Calculated properties

Compound & Space group & Case & Method & Remark & Result & measured \\
\hline
Ta3Nb2N5 & Cm & - & DFT-LDA & doubtful: it includes the strain energy of another functional's geometry & formation energy per atom -1.6 eV atom⁻¹ & - \\
cubic vacancy-ordered double perovskite rubidium hexaiodostannate & - & (001) biaxial strain, ε = -1.2% & GGA-PBE & - & strain energy per atom 0.464 meV atom⁻¹; mean in-plane normal stress in the tension-positive convention -0.132 GPa & - \\
IrNi3GeSi3 & Pm & - & SevenNet-l3i5 (machine-learned potential) & - & lowest Γ-point phonon frequency excluding acoustic modes (imaginary reported as negative) 111.1 cm^-1 & - \\
SiCO4 & Cmmm & under 3 GPa pressure & DFT-LDA & - & calculated band gap 2.2 eV & - \\
tantalum tetratelluride & P4/mcc & under biaxial strain of -3.6% in the (001) plane, other dimensions fixed & HSE & - & calculated band gap 0.0 eV & unstrained TaTe4 (P4/mcc): band gap = 0 eV (metallic, no gap) \\
MgCuO2 & Pmn21 & - & GGA-PBEsol & - & average volume per atom 12 Å³/atom & - \\
Ge3Si & P-4m2 & (100) biaxial strain, ε = -1% & r²SCAN & without LO-TO splitting & highest optical phonon frequency at Γ 408 cm^-1 & - \\
FeCoNi & Amm2 & (001) biaxial strain, ε = -1.5% & GGA-PBEsol & - & maximum first-shell bond length around nickel 2.541 Å; strain component in the direction normal to (001) 1.540 % & - \\